Calculated properties

* PtS2, neutral Pt vacancy in a sheet, under +2% of biaxial strain in its plane, 36-atom cell, S-rich: SevenNet-0 (machine-learned potential) defect formation energy 1.80 eV
* In2AlP2Sb (Imm2), (010) surface, 8.6 Å film: r2SCAN+D4 (remark: doubtful: it includes the strain energy of another functional's geometry) surface energy γ 0.76 J m-2
* Ni2Cu3 (R-3m), (10-11) surface plane, 4.3 Å film: r2SCAN meta-GGA (remark: doubtful: it includes the strain energy of another functional's geometry) surface energy γ 2.21 J m-2
* Li2ClBr (P4/mmm), Ca substituting for Li (next to 2 Br and 4 Cl), 1 in 16: DFT (PBE) cell length a 3.836 Å, c 5.589 Å, mean dopant-site bond length (CN = 6) 2.818 Å, change in average atomic volume 8.020 %
* In2AlGaAs3Sb (Pmm2): DFT-LDA heat of formation -0.23 eV/atom
* Pb3SnO4 (Pmm2), isolated sheet, 2 layers: HSE06@PBE calculated lowest direct bandgap 2.558 eV
* ordered Hf0.4Ti0.6N (Immm), (0 0 1) surface plane, 15.3 Å film: DFT (PBEsol) avg. NN distance r_NN 2.120 Å, height difference between the highest and lowest nuclei in the film 13.55 Å, minimum distance between any two atoms 2.075 Å
* InSbSeTe2, sheet: DFT (PBEsol) cell length a 4.164 Å, avg. NN distance r_NN 2.875 Å, distance between the outermost atomic planes 6.890 Å, average distance between Se and its 3 nearest neighbours 2.799 Å
* LaPd2Ge2 (I4/mmm), neutral O interstitial, 25-atom cell: r2SCAN meta-GGA DOS within ~0.4 eV of E_F 0.477 states/eV per atom
* Ti3Mo4 (C2/m): EAM (force field) bulk modulus 171 GPa
* ordered In0.5Ga0.5P0.5As0.5 (R3m), (11-20) surface plane, 4.1 Å film: DFT (PBE) calculated lowest direct bandgap 1.851 eV
* 3C-silver, (3 1 1) surface plane, 12.5 Å film: EAM (force field) surface energy γ 0.76 J m-2; vs experiment: Ag (Fm-3m): mean surface energy = 1.1 J/m² (at the melting point)
* MoTe4Br, neutral Mo vacancy in a sheet, 36-atom cell: revTPSS EA 4.18 eV
* hafnium oxide (HfO2) (Pbca): r2SCAN meta-GGA cell length a 5.162 Å, cell parameter along the b axis 5.293 Å, c 10.14 Å; vs experiment: a = 5.06, b = 10.017, c = 5.228 Å (diffraction, on the paper's own axes)
* Ti3GaAl2, slab model of the (001) surface, about 14 Å thick ({101} on the underlying tetragonal axes): rev-vdW-DF2 electron work function 4.57 eV
* Y4HfTi2SnO14 (C2/m): MACE-MPA-0 (machine-learned potential) Voigt–Reuss–Hill shear modulus 98.60 GPa, VRH Young's modulus 252.2 GPa, maximum phonon frequency at Γ (simulation cell) 755.0 cm⁻¹, ΔE_mix vs. R-3m Y4Ti3SnO14 and R-3m Y4Hf3SnO14 -0.077 meV atom⁻¹, VRH Poisson's ratio 0.279, polycrystalline longitudinal sound velocity 7.433 km/s
* In3Ga5Sb8 (Pm), Sn substituting for Ga (site 4 of 5), 1 in 10: DFT (PBE) calculated E_LUMO − E_HOMO 0.000 eV
* MnCoS2 (R-3m), (11-20) surface plane, 5.3 Å film: DFT (PBEsol) DOS within ~0.2 eV of E_F 0.725 states/eV per atom, DOS spin polarization near E_F -51.54 %, largest on-site spin moment 3.939 μB
* MgIn2TiN4 (P-6m2), (11-20) surface plane, 8.8 Å film: DFT (PBEsol) surface energy γ 1.35 J m-2
* Pb2Si4C5Ge (Cm): DFT (PBEsol) DOS within ~0.4 eV of E_F 0.088 states/eV per atom
* In3PAs2 (Pmm2), germanium atom occupying a phosphorus lattice site, 1 in 4: DFT (PBEsol) substitutional energy 1.19 eV
* CdO (Fm-3m), (001) surface, 21.5 Å film: DFT (PBE) calculated band gap 0.00 eV; vs experiment: bulk CdO (rocksalt, Fm-3m): band gap = 0.84 eV (300 K, indirect)
* L10 CuNi (P4/mmm), (110) surface, 15.7 Å film: DFT (PBE) (remark: doubtful: it includes the strain energy of another functional's geometry) surface energy γ 1.89 J m-2
* ordered Hf0.25Zr0.5Ti0.25Si (Pm), tungsten atom occupying a zirconium lattice site (site 1 of 2), 1 in 8: DFT (PBE) DOS within ~0.4 eV of E_F 0.377 states/eV per atom
* Ni3P2Cl2 (C2/m), (0 1 0) surface plane, 7.9 Å film: DFT (PBE) calculated band gap 0.00 eV
* Sn3Ge3P5N3 (P-6): DFT (PBE) (remark: doubtful: it includes the strain energy of another functional's geometry) ΔE_mix vs. P-6 Sn3Ge3N8 and P-6 Sn3Ge3P8 264.6 meV atom⁻¹
* TaWS2Se2 (P3m1), phosphorus atom occupying a sulfur lattice site (next to 3 W), 1 in 8: PBE+D3(BJ) cell length a 3.301 Å, c 12.23 Å, mean dopant-site bond length (CN = 3) 2.420 Å, change in average atomic volume -0.304 %
* cadmium chloride (CdCl2) (P-4m2), isolated sheet, 4 layers: PBE+D3(BJ) cleavage energy E_cl 0.19 J m-2
* GeSi3C3Sn (P3m1): r2SCAN meta-GGA DOS within ~0.4 eV of E_F 0.110 states/eV per atom
* ordered BiSbSe1.5Te1.5 (C2/m), (0 1 0) surface plane, 6.3 Å film: DFT (PBEsol) EA 4.66 eV
* Lu3Pt3InSn2 (Amm2): r2SCAN meta-GGA crystal density 12.96 g/cm³, avg. NN distance r_NN 2.838 Å, cell length a 3.837 Å, cell parameter along the b axis 13.02 Å, c 7.501 Å, average distance between Sn and its 4 nearest neighbours 2.768 Å
* Sc2Pt3Si2 (Pbam), (0 1 0) surface plane, 8.7 Å film: SevenNet-0 (machine-learned potential) surface energy γ 1.26 J m-2